chalcopyrite CdSiAs2 (space group I-42d), +2% biaxial strain in the (100) plane | PET-MAD-S 1.6 (machine-learned potential) | cell volume per atom: 24.4 Å³ per atom
tetragonal Ir2SrAs2 (space group I4/mmm, tetragonal), keeping the SrNi2As2 lattice | DFT-PBEsol | mean density of states in a window of roughly ±0.2 eV centred on EF: 0.737 states/eV per atom | Drude plasma energy ħω_p averaged over directions: 3.565 eV | unscreened plasma energy in the basal plane: 3.163 eV | c-axis Drude plasma frequency: 4.256 eV | directionally averaged resistivity–mean free path product: 14.90 10⁻¹⁶ Ω m² | (ρλ)_ab: 16.20 10⁻¹⁶ Ω m²
trigonal Cd5ZnSe2Te4 (space group P3m1, trigonal) | DFT-PBEsol | E_form: -0.43 eV/atom
tetragonal MgO (space group P4_2/mnm, tetragonal), -0.5% [110] uniaxial strain | rigid-ion Morse (force field) | cell volume per atom: 12.6 Å³ per atom; vs experimental value: unstrained MgO (Fm-3m): volume = 9.34 Å³/atom (diffraction)
orthorhombic InCo2B2 (space group Cmmm, orthorhombic) | mTASK | mean density of states in a window of roughly ±0.4 eV centred on EF: 0.446 states/eV per atom
InPO4 (space group I-4) | DFT-PBEsol | crystal density: 3.376 g/cc | average nearest-neighbor distance: 1.628 Å | length of lattice vector a: 5.199 Å | lattice parameter c: 7.635 Å | In-site bond length averaged over the 4 nearest neighbours: 2.028 Å; vs experimental value: InPO4 (Cmcm): density = 4.9 g/cm³
rhombohedral Sn2AsSe (space group R-3m, rhombohedral) | DFT (LDA) | theoretical band gap: 0.00 eV
CdS (space group P63mc), at 6 GPa | PBE0 | theoretical lowest direct bandgap: 3.035 eV; vs experimental value: CdS (sphalerite, F-43m) at ambient pressure: band gap = 2.42 eV (298 K)
cubic AlPtRhMn (space group F-43m, cubic) | DFT-HSE06 | E_form: -1.04 eV/atom
B3 BeTe, -1.5% [110] uniaxial strain | DFT-HSE06 | min. optical phonon freq. at Γ (imag. as negative): 475.4 cm^-1
tetragonal ZnCuSr2O4 (space group P4/mmm, tetragonal) | PBEsol+DMFT | theoretical band gap: 0.00 eV
Ca2AuP (space group R3m) | DFT-PBEsol | min. optical phonon freq. at Γ (imag. as negative): 76.78 cm^-1
AgPbBr3 (space group Pm), +1.2% biaxial strain in the (001) plane | DFT-HSE06 | theoretical lowest direct bandgap: 3.325 eV
B1 AlN, (001) plane strained biaxially by -3.6%, remaining dimensions unchanged | AM05 (remark: without LO-TO splitting) | maximum zone-center phonon frequency (no LO-TO splitting): 613 cm^-1; vs experimental value: AlN (F-43m): highest zone-centre phonon = 646 cm⁻¹ (film, infrared spectroscopic ellipsometry)
rhombohedral Nb2TaB6 (space group R-3m, rhombohedral) | SCAN+rVV10 | cell volume per atom: 9.1 Å³ per atom
cubic Li6PO5I (space group F-43m, cubic) | SOGGA (remark: without LO-TO splitting) | maximum zone-center phonon frequency (no LO-TO splitting): 996 cm^-1
rhombohedral LiNaSe (space group R-3m, rhombohedral) | DFT-r2SCAN | conduction-band effective mass: 0.28 m₀
wurtzite-derived Mg2SbN3 (space group Cmc2_1, orthorhombic) | r2SCAN+D3(BJ) | cell volume per atom: 13.3 Å³ per atom
monoclinic CdZn2Mg2S5 (space group Cm, monoclinic) | DFT (LDA) | harmonic average of the effective mass of holes over crystal directions: 0.669 m₀
rhombohedral Sn4PbS5 (space group R-3m, rhombohedral) | DFT-PBEsol (remark: without LO-TO splitting) | maximum zone-center phonon frequency (no LO-TO splitting): 229 cm^-1
monoclinic Zn3SnSe2STe (space group Cm, monoclinic) | DFT-r2SCAN (remark: without LO-TO splitting) | maximum zone-center phonon frequency (no LO-TO splitting): 289 cm^-1
orthorhombic AuC2N3 (space group Cmcm, orthorhombic), biaxially strained by +2.4% in the (001) plane | r2SCAN+rVV10 | strain energy per atom: 1.821 meV atom⁻¹ | average in-plane stress (tensile positive): 0.835 GPa
monoclinic BiSbSTe2 (space group Cm, monoclinic), -2% [010] uniaxial strain | RS-DDH | theoretical band gap: 0.68 eV
hexagonal close-packed Ru, -1.5% [0001] uniaxial strain | N12 | cell volume per atom: 13.3 Å³ per atom; vs experimental value: unstrained Ru (P63/mmc): volume = 13.57 Å³/atom (diffraction)
tetragonal ZrS (space group I4_1md, tetragonal) | DFT-PBEsol | cell volume per atom: 17.3 Å³ per atom; vs experimental value: ZrS (P4/nmm): volume = 19.88 Å³/atom (diffraction)
cubic AlRuSr2O6 (space group Fm-3m, cubic) | MACE-MPA-0 (machine-learned potential) (remark: not the ground state) | min. optical phonon freq. at Γ (imag. as negative): -32.68 cm^-1
tetragonal GaAgSe2 (space group P-4m2, tetragonal), +0.8% [110] uniaxial strain | MS0 | cell volume per atom: 24.9 Å³ per atom; vs experimental value: unstrained GaAgSe2 (I-42d): volume = 24.26 Å³/atom (diffraction)
Ga5As2Sb3 (space group R-3m), on the lattice of In5As2Sb3 | DFT-r2SCAN (remark: doubtful: this method may have relaxed the cell to another structure than the given one) | min. optical phonon freq. at Γ (imag. as negative): -70.82 cm^-1
InScAl3N5 (space group R3m), +2.4% uniaxial strain along [0001], other dimensions held | HSE12 | theoretical band gap: 2.93 eV
MnCo2Pb (space group Fm-3m) | DFT-PBEsol | Debye characteristic temperature from elastic data: 337.6 K
orthorhombic Al2AgBaSi (space group Imm2, orthorhombic) | DFT-r2SCAN | mean density of states in a window of roughly ±0.2 eV centred on EF: 0.254 states/eV per atom
rhombohedral BiCu2CsCl6 (space group R-3, rhombohedral), at 1 GPa | DFT-r2SCAN | volumetric strain: -5.155 %